Na2TiF6 (sodium hexafluorotitanate) in R3, #146 by DFT-r2SCAN (remark: without LO-TO splitting) → ω_max(Γ) 612 cm^-1
Lu2WO6 in P2/c, #13 by r2SCANh (remark: without LO-TO splitting) → ω_max(Γ) 859 cm^-1
Pb25Mg7Se8S24 in R3m by r2SCAN+rVV10 (remark: without LO-TO splitting) → ω_max(Γ) 254 cm^-1
LuCdF5 in P2_1/c, #14 by PBE0 (remark: without LO-TO splitting) → ω_max(Γ) 486 cm^-1
CsZn2AlTe4 in P2/c by HSEsol (remark: without LO-TO splitting) → ω_max(Γ) 343 cm^-1
rock-salt magnesium selenide in Fm-3m, #225 by DFT-HSE06 (remark: without LO-TO splitting) → ω_max(Γ) 180 cm^-1
ZnIn3AsS4 in P1, #1 by r2SCAN+rVV10 (remark: without LO-TO splitting) → ω_max(Γ) 325 cm^-1
anatase (titanium dioxide) by r2SCANh (remark: without LO-TO splitting) → ω_max(Γ) 642 cm^-1 [observed: highest zone-centre phonon 639 cm⁻¹ (anatase, powder, Raman)]
CaSiN2 (calcium silicon nitride) in Pna2_1, #33 by DFT-r2SCAN (remark: without LO-TO splitting) → ω_max(Γ) 997 cm^-1
InTaO3 in R-3, #148 by r2SCANh (remark: without LO-TO splitting) → ω_max(Γ) 775 cm^-1
Tl2BaHfTe4 in I-42m, #121 by HSEsol (remark: without LO-TO splitting) → ω_max(Γ) 189 cm^-1
Na3CaFe2(PO4)3 in R-3c by r2SCAN+U (remark: without LO-TO splitting) → ω_max(Γ) 1137 cm^-1
NaCuMgTiO4 in P2_1/m, #11 by r2SCAN+U (remark: without LO-TO splitting) → ω_max(Γ) 734 cm^-1
ZnBe4(CN2)5 in I-4, #82 by r2SCANh (remark: without LO-TO splitting) → ω_max(Γ) 2176 cm^-1
Tm2ZrO5 in C2/m, #12 by r2SCAN0 (remark: without LO-TO splitting) → ω_max(Γ) 822 cm^-1
Si2C5 in Pna21 by DFT-r2SCAN (remark: without LO-TO splitting) → ω_max(Γ) 1838 cm^-1